Calculations on In2PbBr2I2 [C2/m] with HSE06 yield a theoretical band gap of 1.80 eV.
Calculations on LaIr5Al2 [I4/mmm] with HSE06 yield a theoretical band gap of 0.00 eV.
With HSE06, we obtain for Ga₂LiNaTe₄ [I4̄] a theoretical band gap of 2.44 eV.
Calculations on TaLuO₄ [P2/c] with r2SCAN yield a theoretical band gap of 4.63 eV.
With HSE12s, we obtain for Nb2CSe2 [R-3m] a theoretical band gap of 0.00 eV.
Calculations on AuF [I4/mmm] with HSE06 yield a theoretical band gap of 0.00 eV.
Calculations on Bi₂Ca₂O₇ [P1̄] with SOGGA11-X yield a theoretical band gap of 4.41 eV.
With GW (G0W0 from r2SCAN), we obtain for Zn₄MgO₅ [R3̄m] a theoretical band gap of 3.33 eV. As measured, Mg0.2Zn0.8O (wurtzite, P63mc) has a band gap of 3.58 eV (film, 300 K, UV-Vis transmittance and reflectance).